## CsAgO<sub>2</sub> (space group Pmmm)
N12 results
remark: without LO-TO splitting
top zone-centre optical mode: 533 cm^-1

## BaPd2Au4 (space group I4/mmm)
DFT-r2SCAN results
V/N: 20.0 Å³/atom

## Nb<sub>3</sub>Si<sub>2</sub> (space group P4/mbm)
DFT-HSE06 results
near-Fermi-level density of states (DOS, window half-width ≈ 0.2 eV): 0.479 states/eV per atom

## InAlN2 (space group P3m1), +1.6% uniaxial strain along [1-100], other dimensions held
DFT-HSE06 results
calculated minimum vertical band gap: 2.028 eV
experiment: Al0.5In0.5N (alloy, wurtzite, P63mc): optical gap 2.56 eV (film, sputtered on sapphire, degenerate n-type 10^20-10^21 cm-3, Burstein-Moss shifted)

## ordered Zr<sub>0.5</sub>Ti<sub>0.25</sub>Hf<sub>0.25</sub>O<sub>2</sub> (space group C222)
evGW0@r2SCAN results
calculated energy band gap: 5.40 eV

## Ba3CaTe4 (space group Cmmm), +2% biaxial strain in the (001) plane
DFT-PBEsol results
V/N: 40.1 Å³/atom

## cinnabar-type HgSe (space group P3221), +3% biaxial strain in the (11-20) plane, other dimensions held
MACE-MPA-0+D3(BJ) (machine-learned potential) results
remark: without LO-TO splitting
top zone-centre optical mode: 208 cm^-1
experiment: unstrained HgSe (F-43m): highest zone-centre phonon 133 cm⁻¹ (90 K, Raman scattering)

## PbInFeF6 (space group P3m1)
r2SCAN-L results
V/N: 14.7 Å³/atom

## wurtzite-derived Mg<sub>2</sub>PN<sub>3</sub>, +0.5% [001] uniaxial strain
DFT-PBEsol results
strain energy: 0.118 meV/atom
uniaxial stress σ (positive in tension): 0.702 GPa

## ZrTi<sub>5</sub>N<sub>6</sub> (space group P4/mmm)
DFT-PBEsol results
electron-phonon resistivity at 300 K: 20.4 μΩ-cm

## dimanganese arsenide (space group P4/nmm), +1% [100] uniaxial strain
mTASK results
calculated energy band gap: 0.00 eV

## TiPd3Si8 (space group Pm-3m)
DFT-HSE06 results
V/N: 16.3 Å³/atom

## ordered Cd<sub>0.8</sub>Mg<sub>0.2</sub>S<sub>0.6</sub>Te<sub>0.4</sub> (space group R3m)
DFT-HSE06 results
calculated minimum vertical band gap: 0.856 eV

## Mg<sub>4</sub>GeSe<sub>4</sub>S (space group Cm)
DFT-HSE06 results
E<sub>f</sub>: -1.16 eV per atom

## VFeSb (space group P6<sub>3</sub>/mmc), +1.5% [1-100] uniaxial strain
MS-PBEl results
calculated energy band gap: 0.00 eV

## ordered Ba<sub>0.25</sub>Ca<sub>0.25</sub>Sr<sub>0.5</sub>Au<sub>2</sub> (space group C2/m)
DFT-HSE06 results
near-Fermi-level density of states (DOS, window half-width ≈ 0.4 eV): 0.298 states/eV per atom